First-principles data

## cubic Mn5O8 [P4332]
r²SCAN+U results
average volume per atom: 11 A^3/atom
expt.: Mn5O8 (C2/m): volume = 10.42 Å³/atom (diffraction)